[DFT-r2SCAN] Mo7TaGe4Si12 (P4/mmm, tetragonal): bulk modulus = 204 GPa
[DFT-PBEsol] Mg32TeSe25S6 (P-6m2, hexagonal): bulk modulus = 66 GPa
[DFT-r2SCAN] AcB6 (Pm-3m, cubic): bulk modulus = 179 GPa
[DFT-r2SCAN] RbZr2S4 (P21/m): bulk modulus = 38 GPa
[DFT-r2SCAN] trigonal dititanium carbide (R-3m, rhombohedral): bulk modulus = 143 GPa
[DFT-r2SCAN] InOs4TaHf2 (P4/mmm, tetragonal): bulk modulus = 251 GPa
[DFT-r2SCAN] Zr5In2C3H2 (P3m1, trigonal): bulk modulus = 137 GPa
[r2SCAN+rVV10] Lu2BaTe4 (R-3m, rhombohedral): bulk modulus = 28 GPa
[DFT-r2SCAN] Sr6Cr2Ge3MoO18 (P-3m1, trigonal): bulk modulus = 181 GPa
[DFT-r2SCAN] MgFe2O4 (Cmcm): bulk modulus = 189 GPa; vs experiment: MgFe2O4 (spinel, Fd-3m): bulk modulus = 170.5 GPa (300 K, powder XRD equation of state)
[DFT-r2SCAN] Sn4AgPt3 (P63/mmc, hexagonal): bulk modulus = 118 GPa
[DFT-r2SCAN] Nb5In4CuO20 (P-1, triclinic): bulk modulus = 160 GPa